Calculated properties

CoAl$_{4}$B$_{2}$O$_{10}$ (space group P2$_{1}$/c, monoclinic) | HSE06 | theoretical E$_{g}$^dir 4.89 eV
Li$_{4}$CaCu$_{3}$F$_{12}$ (space group Im-3, cubic) | HSE06 | theoretical E$_{g}$^dir 5.74 eV
NaCu(CO$_{3}$)$_{2}$ (space group R-3, rhombohedral) | HSE06 | theoretical E$_{g}$^dir 2.16 eV
ZnSe$_{2}$O$_{5}$ (space group C2/c, monoclinic) | HSE06 | theoretical E$_{g}$^dir 4.61 eV | theoretical band gap with SOC 4.47 eV
Ag$_{3}$PS$_{4}$ (space group Pmn2$_{1}$, orthorhombic) | GW (G0W0@r²SCAN) | theoretical E$_{g}$^dir 2.33 eV | Z$_{VBM}$ 0.77 | QP weight at the CBM 0.80 | theoretical band gap with SOC 2.32 eV | theoretical lowest direct bandgap including spin-orbit interaction 2.32 eV [experimental value: band gap 2.43 eV (powder, diffuse reflectance)]
BiFeTaO$_{6}$ (space group P4$_{2}$nm, tetragonal) | HSE06 | theoretical E$_{g}$^dir 0.62 eV
C$_{12}$H$_{13}$N$_{5}$O$_{2}$ (space group P-1, triclinic) | HSE06 | theoretical E$_{g}$^dir 2.77 eV | theoretical band gap with SOC 2.76 eV
TlSrPO$_{4}$ (space group P2$_{1}$/m, monoclinic) | HSE06 | theoretical E$_{g}$^dir 5.50 eV | theoretical band gap with SOC 5.27 eV | theoretical lowest direct bandgap including spin-orbit interaction 5.28 eV